According to GW (G0W0@PBE), GeSi3Sn2 (I-4m2, tetragonal) has a calculated energy gap of 0.77 eV.

At the HSE06@PBE level, ordered In0.75Ga0.25N (P63mc, hexagonal) ((10-10) biaxial strain, ε = +1%) shows a calculated energy gap of 1.05 eV.

At the WC level, chalcopyrite As2GeZn (I-42d, tetragonal) (remark: doubtful: the gap is so narrow that the bands may be crossed or inverted) shows a calculated energy gap of 0.04 eV. In the lab, As2GeZn (I-42d) shows a band gap of 1.15 eV.

At the GGA-PBE level, ordered Ba0.5Sr0.5TiO3 (P4/mmm, tetragonal) ((001) biaxial strain, ε = +1.5%) shows a calculated energy gap of 1.82 eV. Experimentally, Ba0.5Sr0.5TiO3 (alloy, Pm-3m) has an optical gap of 3.2 eV (film, spin-coated at 8000 rpm on Si(100), annealed 850 C, reflectance Tauc plot).

According to HSE, Li3O4Ta (Pmn21, orthorhombic) has a calculated energy gap of 6.94 eV. Measurements on Li3O4Ta (alloy, Fm-3m) find a band gap of 4.65 eV.

At the GGA-PBE level, PdCo2NiO4 (P2/m) (-1.5% biaxial strain in the (100) plane) shows a calculated energy gap of 0.00 eV.

At the HSE06@PBE level, GeO8Si2Zr (P1, triclinic) shows a calculated energy gap of 6.39 eV.

According to r²SCAN+D3(BJ), a 2D slab of ordered GaTe0.25Se0.25S0.5 (isotropic in-plane strain of +4%) has a calculated energy gap of 1.63 eV.

According to MS2, AlC2CdZr4 (P-6m2, hexagonal) has a calculated energy gap of 0.00 eV.

According to GLLB-SC, a 2D slab of ordered W0.5Mo0.5Te2 (isotropic in-plane strain of +1.2%) has a calculated energy gap of 1.35 eV.

According to rev-vdW-DF2, NbSe5Te3W3 (P3m1, trigonal) has a calculated energy gap of 0.00 eV.

At the r²SCAN level, Ga3LuO6 (R3, rhombohedral) shows a calculated energy gap of 3.33 eV.

According to GW (G0W0@PBE), HfSnS4 (P3m1) has a calculated energy gap of 2.21 eV.

According to GLLB-SC, Bi4GeTe7 (P-3m1, trigonal) has a calculated energy gap of 0.81 eV. In the lab, it shows a band gap of 0.21 eV (electrical resistivity).

According to HSE06@PBE, InOH (Fddd) has a calculated energy gap of 3.00 eV.

At the GGA-PBE level, WRu3N4 (P-3m1) shows a calculated energy gap of 0.00 eV.